First-principles data

At the r2SCAN+SOC level, SnCSi (Imm2) (+1.2% biaxial strain in the (001) plane) shows a V/N of 17 Å³/atom.

According to HSE06, Sr2IrRuFe2Ge4 (No. 21) has a V/N of 19 Å³/atom.

At the LDA level, Ba3SrNb2O9 (No. 164) shows a V/N of 15 Å³/atom. Experimentally, Ba3SrNb2O9 (P63/mmc) has a volume of 16.33 Å³/atom (diffraction).

At the r²SCAN level, ε-TaN (No. 189) shows a V/N of 11 Å³/atom. As measured, TaN (P-62m) has a volume of 11.34 Å³/atom (diffraction).

According to GGA-PBEsol, NaCl-type YS has a V/N of 20 Å³/atom. Measurements on it find a volume of 20.65 Å³/atom (diffraction).

According to GGA-PBEsol, K2TlTaSe4 (No. 121) has a V/N of 31 Å³/atom.

At the WC level, Ga2AlP2As (No. 119) (under 2 GPa) shows a V/N of 21 Å³/atom.

According to r²SCAN, ordered Ba1.5Sr0.5CdSb2 (No. 8) has a V/N of 37 Å³/atom.

According to r²SCAN, ordered Mg0.4Cd0.6Te (No. 119) has a V/N of 35 Å³/atom.

At the vdW-DF-cx level, CaPdH2 (No. 166) shows a V/N of 14 Å³/atom.

At the Stillinger-Weber (force field) level, CdHgZn2TeSe3 (Cm) shows a V/N of 27 Å³/atom.

At the r²SCAN level, Sn3Ge3S3TeSe2 (No. 8) shows a V/N of 26 Å³/atom.

At the GGA-PBEsol level, Zn2AlBiO6 (R3) (-1% biaxial strain in the (11-20) plane) shows a V/N of 11 Å³/atom.

According to HSEsol, NiSn (No. 194) (+1.5% uniaxial deformation along [0001]) has a V/N of 16 Å³/atom. In the lab, unstrained NiSn (P63/mmc) shows a volume of 18.18 Å³/atom (diffraction).

At the GGA-PBEsol level, Ba3Pd3Zn3GaSi2 (Cm) shows a V/N of 23 Å³/atom.

At the HSE06 level, Na4H2O2BrCl (Pm) (-2% uniaxial strain along [010]) shows a V/N of 16 Å³/atom.